{"formula": "TaAs", "sg": "No. 109", "xc": "DFT (LDA)", "softest optical mode frequency at q = 0 (negative if unstable) [cm^-1]": 127.7}
{"formula": "WNb2Hf3N6", "sg": "No. 65", "xc": "PET-MAD-S 1.6 (machine-learned potential)", "atomic volume [Å^3/atom]": 11.1}
{"formula": "GeSb2Se4", "sg": "No. 119", "xc": "DFT-r2SCAN", "E_f [eV atom⁻¹]": -0.15}
{"formula": "trigonal YOF", "case": "starting from the R-3m structure", "xc": "DFT-PBEsol", "atomic volume [Å^3/atom]": 12.8, "measured": "volume = 13.10 Å³/atom (diffraction)"}
{"formula": "orthorhombic perovskite TiBaO3", "case": "(001) biaxial strain, ε = -2.4%", "xc": "PET-MAD-S 1.6 (machine-learned potential)", "atomic volume [Å^3/atom]": 12.5, "measured": "unstrained TiBaO3 (Amm2): volume = 12.85 Å³/atom (diffraction)"}
{"formula": "ZrGeO4", "sg": "I41/a", "xc": "PET-MAD-S 1.6 (machine-learned potential)", "modulus of rigidity (Hill average) [GPa]": 95.99, "Hill Young's modulus EH [GPa]": 251.5, "single-crystal elastic constant C11 [GPa]": 407.6, "single-crystal elastic constant C12 [GPa]": 172.9, "single-crystal elastic constant C13 [GPa]": 132.4, "single-crystal elastic constant C33 [GPa]": 317.7}
{"formula": "Ag8SbAs3", "sg": "No. 38", "xc": "DFT-PBE", "atomic volume [Å^3/atom]": 19.8}
{"formula": "Sc3LaB", "sg": "Pm-3m", "xc": "DFT (LDA)", "softest optical mode frequency at q = 0 (negative if unstable) [cm^-1]": 41.36}
{"formula": "Cu5Ni", "sg": "No. 12", "xc": "DFT-PBE", "density of states N(E) averaged over approximately EF ± 0.2 eV [states/eV per atom]": 0.435}
{"formula": "CuBa2S3", "sg": "No. 174", "xc": "DFT-PBEsol", "density of states at the Fermi level [states/eV per atom]": 1.572}
{"formula": "TiAs", "sg": "No. 194", "case": "shear strain of +3% between the [1-100] and [11-20] directions", "xc": "PET-MAD-S 1.6 (machine-learned potential)", "elastic strain energy [meV/atom]": 3.278, "τ_shear [GPa]": 2.024}
{"formula": "TiAl2SrO6", "sg": "No. 155", "case": "under 3 GPa pressure", "xc": "DFT-r2SCAN", "ΔV/V [%]": -1.679}
{"formula": "CdY2P2Br2", "sg": "No. 160", "xc": "DFT-r2SCAN", "lattice parameter a [Å]": 8.246, "lattice constant c [Å]": 20.99, "mass per unit volume [g/cm³]": 4.126, "average nearest-neighbor distance [Å]": 2.668}
{"formula": "SnSiS4", "sg": "No. 156", "xc": "DFT-HSE06", "calculated bandgap energy [eV]": 1.73}
{"formula": "PtTi3Si4", "sg": "No. 6", "case": "(001) biaxial strain, ε = +2%", "xc": "PET-OMAD-S (machine-learned potential)", "atomic volume [Å^3/atom]": 14.5}
{"formula": "stishovite (SiO2)", "xc": "DFT (LDA)", "atomic volume [Å^3/atom]": 7.6, "measured": "volume = 7.79 Å³/atom (diffraction)"}
{"formula": "MoWO4", "sg": "No. 113", "xc": "MACE-MPA-0 (machine-learned potential)", "remark": "doubtful: it relaxed to a cell whose proportions differ from the given one's by over 8%", "softest optical mode frequency at q = 0 (negative if unstable) [cm^-1]": 126.8}
{"formula": "Gd2AsO2", "sg": "No. 139", "xc": "DFT-PBEsol", "mass per unit volume [g/cm³]": 7.682, "average nearest-neighbor distance [Å]": 2.451, "lattice parameter a [Å]": 3.776, "lattice constant c [Å]": 12.78, "average distance from the As site to its 20 nearest neighbors [Å]": 3.577}
{"formula": "TiHf3S8", "sg": "No. 115", "xc": "vdW-DF-cx", "CBM effective mass [m_0]": 0.18}
{"formula": "WTiO5", "sg": "No. 31", "case": "+1% (001) biaxial strain, out-of-plane dimension fixed", "xc": "DFT-PBE", "average nearest-neighbor distance [Å]": 1.806, "smallest first-neighbour distance of tungsten [Å]": 1.754, "largest W–ligand distance in the first coordination shell [Å]": 2.225}
{"formula": "LiRbSO4", "sg": "No. 173", "xc": "DFT-r2SCAN", "remark": "doubtful", "hole effective mass (harmonic mean over directions) [m_0]": 3.674}
{"formula": "Ge3Si3N8", "sg": "P-6", "case": "+1.5% biaxial strain in the (0001) plane", "xc": "DFT-PBE", "static relative permittivity": 9.2}
{"formula": "NbTaC2", "sg": "No. 187", "xc": "DFT-PBE", "lattice parameter a [Å]": 3.709, "lattice constant c [Å]": 4.432, "mass per unit volume [g/cm³]": 9.367, "average nearest-neighbor distance [Å]": 2.141, "smallest first-neighbour distance of niobium [Å]": 2.141, "largest Nb–ligand distance in the first coordination shell [Å]": 2.216}
{"formula": "GaSc2N3", "sg": "No. 164", "case": "(0001) biaxial strain, ε = -0.5%", "xc": "DFT-HSE06", "calculated min. direct gap [eV]": 3.179}